DFT results

tantalum zirconium sulfide TaZrS4 [P2/m, No. 10]
functional: PBE+D3(BJ)
density of states within about 0.2 eV of the Fermi level: 0.341 states/eV per atom

yttrium aluminum silicide YAlSi [Cmcm, No. 63], (100)-oriented surface, 8.0-Å-thick slab
functional: AM05
work function: 3.2 eV

3R-MoS2 [R3m], sheet, 3 layers
functional: non-SCC DFTB+LJ (tight binding)
hole mass (harmonic mean over directions): 0.610 m_e

Cd5SeTe4 [Cm], Zn substituting for Cd (site 1 of 5), 1 in 15
functional: HSE06@PBE
calculated widest gap near the Fermi level: 1.009 eV
calculated gap between filled and empty levels: 1.009 eV
observed: undoped Cd5SeTe4 (alloy, F-43m): band gap 1.43 eV (photoluminescence)

tin hafnium niobium sulfide SnHfNb2S8 [P3m1, No. 156], neutral missing S atom (site 2 of 8), 48-atom supercell, elemental reference states
functional: SevenNet-0 (machine-learned potential)
remark: doubtful: it includes the strain energy of another functional's geometry
formation energy: 2.8 eV

NbWS3Te [P3m1, No. 156]
functional: PBE+D3(BJ)
remark: doubtful
density of states within about 0.4 eV of the Fermi level: 0.486 states/eV per atom

VAsBr [P3m1], sheet, 2 layers
functional: LDA
density of states within about 0.2 eV of the Fermi level: 1.008 states/eV per atom
spin polarisation near the Fermi level: 2.33 %
largest spin moment on one atom: 0.117 μB

potassium silver vanadium sulfide K2AgVS4 [Fddd, No. 70]
functional: r2SCAN
hole mass (harmonic mean over directions): 1.225 m_e

Ta2GaC MAX phase [P6_3/mmc, No. 194]
functional: PBEsol
density of states within about 0.2 eV of the Fermi level: 0.372 states/eV per atom

ScAgGe [P-62m], (10-10) surface, 3.9 Å film
functional: r2SCAN
density of states within about 0.2 eV of the Fermi level: 0.877 states/eV per atom

B31 NiSi(100) surface, 5.1-Å-thick slab
functional: revPBE
remark: doubtful: it includes the strain energy of another functional's geometry
surface energy: 2.1 J/m2

Al3NO3 [R-3m, No. 166], neutral native N interstitial, 28-atom host supercell
functional: PBEsol
net spin moment of the cell: 1 μB
largest spin moment on one atom: 0.307 μB

Nb2AsP [Imm2, No. 44]
functional: r2SCAN
lattice constant a: 3.377 Å
lattice constant b: 3.419 Å
lattice constant c: 11.62 Å

B2 NiMn(110) surface [Pm-3m, No. 221], 8.1-Å-thick slab
functional: SevenNet-0 (machine-learned potential)
surface energy: 1.5 J/m2

Ge2PbSiN4O2 [P1, No. 1]
functional: PBEsol+D3(BJ)
electron effective mass: 0.44 m_e

Ti-Pt compound TiPt8 [I4/mmm, No. 139], Ni on the Pt site (next to 11 Pt and 1 Ti), 12.5% Ni-doped
functional: PBEsol
lattice constant a: 8.228 Å
lattice constant c: 3.841 Å
mean distance from the doped site to its 12 nearest neighbours: 2.722 Å
change in volume per atom: -2.938 %

Al2SeS, Bi on the S site in a sheet, site fraction 1/8
functional: r2SCAN
net spin moment of the cell: 1 μB
largest spin moment on one atom: 0.218 μB

Ir-Rh compound IrRh2 [P-3m1, No. 164], Ag on the Ir site, 25% silver-substituted, -1.6% equibiaxial strain in (0001) ∥ cubic {111}
functional: PBE
lattice constant a: 2.675 Å
lattice constant c: 6.770 Å
mean distance from the doped site to its 12 nearest neighbours: 2.725 Å
change in volume per atom: 0.801 %

Zr-Ta compound ZrTa6 [R-3, No. 148]
functional: PBEsol
volume: 18 Å³/atom

hafnium tantalum carbide HfTaC2 [P4/mmm, No. 123], (110)-oriented surface, 9.0-Å-thick slab
functional: PBE
work function: 3.2 eV

wurtzite CdS(10-10) surface, 7.2-Å-thick slab
functional: PBEsol
mean distance to the nearest neighbour: 2.452 Å
distance between the film's outermost nuclei: 5.269 Å
shortest distance between two atoms: 2.414 Å

indium aluminum nitride In5AlN6 [P3m1, No. 156]
functional: HSE06
calculated widest gap near the Fermi level: 1.081 eV
calculated gap between filled and empty levels: 1.081 eV

Zr2Te3Se, sheet
functional: RPBE
remark: doubtful: it includes the strain energy of another functional's geometry
formation energy: -1.0 eV/atom

Pt-Cu compound Pt2Cu3 [R-3m, No. 166], (10-11)-oriented surface, 4.6-Å-thick slab
functional: PBEsol
surface energy: 2.1 J/m2